[HSE06+D3] TlBrF (space group #6): formation energy from the elements = -1.3 eV atom⁻¹
[r²SCAN+rVV10] Al2Te2Se (space group Imm2): net magnetic moment μ = 0.0 μB per atom
[DFT (r2SCAN)] NbPt2 (space group #71): atomic volume = 16 Å³ per atom [experiment: volume = 15.60 Å³/atom (diffraction)]
[DFT (r2SCAN)] beta-Si3N4 (space group P63/m): STH level depth = 0.86 eV, hole self-trapping energy = 0.16 eV
[DFT (r2SCAN)] Y3ZrO6 (space group #11): largest local moment = 0.24 μ_B, volume magnetization μ0M = 0.00 T, E(lowest non-FM order) − E(FM) = -64 meV per magnetic atom
[hybrid DFT (HSE06)] Tm2SnTe (space group #141): atomic volume = 29 Å³ per atom
[HSE06+D3] SbAsSe3 (space group Pnma): computed bandgap energy = 0.9 eV
[DFT (r2SCAN)] MgGa2SnN4 (space group #31): computed bandgap energy = 1.8 eV
[r²SCAN+rVV10] Pb5Te7 (space group C2/m), (31-1) surface (remark: perhaps lowered by a distortion): γ_surf = 0.2 J/m²
[DFT (r2SCAN)] (130) Ba2MgAs2 surface (space group #72): γ_surf = 0.6 J/m²
[hybrid DFT (HSE06)] Y3AlO6 (space group Cmc21): computed bandgap energy = 6.1 eV
[r²SCAN+rVV10, averaged at 300 K] SrTeO4 (space group #60): average effective mass of holes = 3.45 m_0
[hybrid DFT (HSE06)] B1 BeTe: computed bandgap energy = 0.0 eV [experiment: BeTe (zincblende, F-43m): band gap = 2.7 eV]
[r²SCAN+rVV10] LaMnSb3 (space group Pbcm): formation energy from the elements = -0.7 eV atom⁻¹
[hybrid DFT (HSE06)] CdP4 (space group #14): computed smallest direct gap = 1.12 eV [experiment: band gap = 0.91 eV]
[r²SCAN+rVV10] (010) beta-Ga2Se3 surface (space group #9): γ_surf = 0.5 J/m²
[an optimally tuned hybrid] 6H-SiC (space group P63mc): computed bandgap energy = 3.2 eV [experiment: band gap = 3.03 eV (6H, 0 K, indirect)]
[r²SCAN+U+rVV10] MnSn2O6 (space group #60): net magnetic moment μ = 0.0 μB per atom
[hybrid DFT (HSE06)] M'-fergusonite HoTaO4 (remark: 4f levels left out): computed bandgap energy = 5.8 eV
[DFT (r2SCAN)] Zr2TaC2 (space group #156) (remark: the magnetic order is undecided): largest local moment = 0.12 μ_B, volume magnetization μ0M = 0.10 T, absolute spin polarisation at the Fermi level = 54 %
[DD-r²SCANH with spin-orbit coupling] CsCuZrS3 (space group Cmcm): lowest direct band-to-band transition energy minus band gap in DD-r2SCANH = 0.00 eV
[r²SCAN+rVV10] Cu3Se2 (space group #113): density = 6.78 g/cm^3, energy relative to competing phases = -31 meV atom⁻¹, crystal binding energy relative to isolated atoms = 3.74 eV atom⁻¹, total density of states (TDOS) at EF = 0.79 per eV per atom [experiment: density = 6.59 g/cm³ (umangite, calculated from unit cell, X-ray cell)]
[hybrid DFT (HSE06)] BaCa(O2)2 (space group C2/m): computed smallest direct gap = 4.98 eV
[RPA on RPBE's orbitals, for r²SCAN's lowest face] MgO: RPA surface energy = 1.05 J/m²
[r²SCAN+rVV10] (0001) CaZn2Sb2 surface (space group #164): γ_surf = 0.5 J/m²
[a fit to the RPA's screening (on r²SCAN's bands)] AgCd2AlO4 (space group #31): inverse screening length = 1.34 Å⁻¹
[DFT (r2SCAN)] Ti2Nb2C3 (space group #166): density = 6.26 g/cm^3, crystal binding energy relative to isolated atoms = 7.17 eV atom⁻¹, total density of states (TDOS) at EF = 0.314 per eV per atom
[r²SCAN+rVV10] HgBe2S3 (space group #43): CBM effective mass = 0.38 m_0
[DFT (r2SCAN)] CuGa3As2Se2 (space group #115), neutral Se vacancy defect, Se-rich conditions: ΔEf = 3.1 eV
[DFT (r2SCAN)] Ga4GeSb2Se (space group #121): K0 = 55 GPa
[DFT (r2SCAN)] Sc5As2 (space group #15): density = 4.15 g/cm^3, energy relative to competing phases = 38 meV atom⁻¹, crystal binding energy relative to isolated atoms = 4.61 eV atom⁻¹, total density of states (TDOS) at EF = 0.80 per eV per atom
[DFT (r2SCAN)] Hf5O2N5 (space group #12), neutral N vacancy defect: net magnetic moment of the vacancy supercell relative to the pristine supercell = 0.00 μ_B